Simulation summary

InGaAlN₃ in P2₁, no. 4, (001) facet, 9.8 Å film by r²SCAN → valence band maximum below the vacuum level 6.30 eV
GaAl₂N₃ in Cm, no. 8 by r²SCAN → a 11.47 Å, lattice parameter b 3.132 Å, cell parameter along the c axis 7.420 Å
body-centered cubic wolfram, (111) facet, 10.1 Å film by GGA-PBE → γ_surf 3.55 J m-2 [measured: W (Im-3m): mean surface energy 2.9 J/m² (crystal-vapour)]
B-type Sc2O3 in C2/m by GGA-PBEsol → volume per atom 10.9 Å3/atom [measured: Sc2O3 (Ia-3): volume 11.89 Å³/atom (296 K, diffraction)]
MgAl in Fd-3m, no. 227, (001) facet, 4.2 Å film by AM05 → work function φ 3.60 eV
PtAuIn4 in R-3m, (11-20) surface, 4.6 Å film by GGA-PBE → average nearest-neighbor distance ⟨d_NN⟩ 2.787 Å, z_max − z_min of the slab's atomic positions 2.616 Å, shortest interatomic distance d_min 2.751 Å
LaCo₂Ni₂Zn in Ama2, no. 40 by GGA-PBEsol → computed E_gap 0.00 eV
LiNiP, (100) slab, about 8 Å thick (on the ordered crystal's own axes), with Ga for the outermost Li by GGA-PBE → average nearest-neighbor distance ⟨d_NN⟩ 2.361 Å, geometric thickness (center to center of the outermost atoms) 5.894 Å, nearest-neighbor distance between a substituted site and the rest of the film 2.665 Å